DFT results

Task: estimate the DFT (r2SCAN) result for Mg4ZnSe2Te3 (Cm).
Answer: average volume per atom 29.6 Å3/atom

Task: estimate the DFT (r2SCAN) result for CuTlO2 (No. 115).
Answer: average volume per atom 14.3 Å3/atom

Task: estimate the DFT (r2SCAN) result for La2AsBi (Imma).
Answer: average volume per atom 33.2 Å3/atom

In the lab, Ba2ZnO3 (C2/c) shows a volume of 17.36 Å³/atom (diffraction).
Task: estimate the rMS-RPBEl result for Ba2ZnO3 (P-3m1).
Answer: average volume per atom 17.2 Å3/atom

Task: estimate the DFT-PBEsol result for In6P4AsSb (P3m1) (at 3 GPa).
Answer: average volume per atom 25.9 Å3/atom

Q: What does DFT-PBEsol give for Ti2WGa2 (No. 127)?
A: The average volume per atom is 15.4 Å3/atom.

Q: What does rVV10 give for Mo2Re2S3Te5 (No. 156) (at 0.5 GPa)?
A: The average volume per atom is 22.9 Å3/atom.

Task: estimate the r2SCAN+D3(BJ) result for Xe (No. 225) (at 8 GPa).
Answer: average volume per atom 37.1 Å3/atom

Task: estimate the HISS result for Ta3Nb2W3 (No. 71).
Answer: average volume per atom 17.0 Å3/atom

Task: estimate the DFT (r2SCAN) result for Hg2Pb3S4Se (No. 119).
Answer: average volume per atom 32.3 Å3/atom

Q: What does DFT (r2SCAN) give for Ti3Si4C7 (No. 160)?
A: The average volume per atom is 11.5 Å3/atom.

Task: estimate the hybrid DFT (HSE06) result for Ag2GeTe3 (Cmc21) (-4.5% biaxial strain in the (100) plane).
Answer: average volume per atom 30.1 Å3/atom

Task: estimate the DFT (r2SCAN) result for TiAl3-type Pd3In (+3% uniaxial strain along [100]).
Answer: average volume per atom 16.2 Å3/atom

Q: What does DFT-PBEsol give for Rh3PtCu (R3m) (at 2.5 GPa)?
A: The average volume per atom is 13.4 Å3/atom.

Q: What does BEEF-vdW give for BeCd3TeS3 (Amm2)?
A: The average volume per atom is 25.5 Å3/atom.

Q: What does hybrid DFT (HSE06) give for Ca2Pd2TeSeO12 (No. 5)?
A: The average volume per atom is 12.4 Å3/atom.

Q: What does DFT-PBEsol give for Sr3CaZn4O8 (No. 6)?
A: The average volume per atom is 13.2 Å3/atom.

Q: What does DFT (r2SCAN) give for Zr2MnIr2CuAl2 (No. 115) (P-4m2 order with 67% unlike pairs)?
A: The average volume per atom is 15.3 Å3/atom.

When unstrained CdO (Fm-3m) is measured, the volume is 12.94 Å³/atom (diffraction).
Q: What does optB86b-vdW give for rock salt CdO (-0.8% biaxial strain in the (001) plane)?
A: The average volume per atom is 13.2 Å3/atom.

Q: What does DFT-PBEsol give for MnNi7 (No. 229)?
A: The average volume per atom is 10.7 Å3/atom.

Q: What does DFT (r2SCAN) give for Ag8Cd (I4/mmm)?
A: The average volume per atom is 17.6 Å3/atom.

Q: What does DFT (r2SCAN) give for TlNiAlF6 (P312) (+3.6% biaxial strain in the (0001) plane)?
A: The average volume per atom is 15.7 Å3/atom.

When Cu2ZnSnS4 (I-4) is measured, the volume is 20.02 Å³/atom (293 K, diffraction).
Task: estimate the DFT (LDA) result for Cu2ZnSnS4 (No. 40).
Answer: average volume per atom 19.3 Å3/atom

Task: estimate the hybrid DFT (HSE06) result for Cs2SF2Br4 (No. 139).
Answer: average volume per atom 33.6 Å3/atom